Computed values

SbGaSe2Te [C2/m], (100) biaxial strain, ε = +3% by r2SCAN+D3(BJ) -> d_max from Se to its first coordination shell 2.848 Å, out-of-plane strain ε_⊥ for the (100) orientation -3.296 %
spinel zinc aluminum sulfide, uniaxially strained by +1.6% along [110] by PET-OMat-S (machine-learned potential) -> average volume per atom 18.4 Å3/atom [observed: unstrained ZnAl2S4 (Fd-3m): volume = 17.88 Å³/atom (diffraction)]
KLaTi2O6 [Amm2] by SevenNet-l3i5 (machine-learned potential) (remark: without LO-TO splitting) -> highest optical phonon frequency at Γ 715 1/cm
CaGa2As2 [R-3m], uniaxially strained by -2% along [11-20] by PBE -> lowest zone-center optical phonon frequency (negative if imaginary) 70.39 1/cm
ordered Ga0.5Al0.5P0.5Sb0.5 [P3m1] by PBE -> a-axis length 4.122 Å, lattice constant c 6.822 Å, density 4.125 g cm⁻³, average distance from each atom to its closest neighbor 2.469 Å
YSc2In2N5 [Imm2], (001) biaxial strain, ε = +2% by r2SCAN -> electron effective mass 0.33 m_0
Al12As9SbP2 [Pm], (010) biaxial strain, ε = +1.2% by PBE -> computed smallest direct gap 1.238 eV
TiGe3O8 [Cmmm] by PBEsol -> density 5.625 g cm⁻³, average distance from each atom to its closest neighbor 1.897 Å, a-axis length 6.306 Å, b-axis lattice constant 6.336 Å, lattice constant c 5.819 Å, mean distance between the germanium site and the 6 closest atoms 1.903 Å